Computed values

| Compound | Symmetry | Case | Method | Volume [Å³/atom] | experimental value |
|---|---|---|---|---|---|
| C24H20O4 | P2_1/c, No. 14 | P = 2 GPa | r2SCAN+D4 | 8.1 | C24H20O4 (P21/c) at ambient pressure: volume = 9.59 Å³/atom (270 K, diffraction) |
| Cu3AsCl3 | Pm, No. 6 | - | PBEsol | 20.6 | - |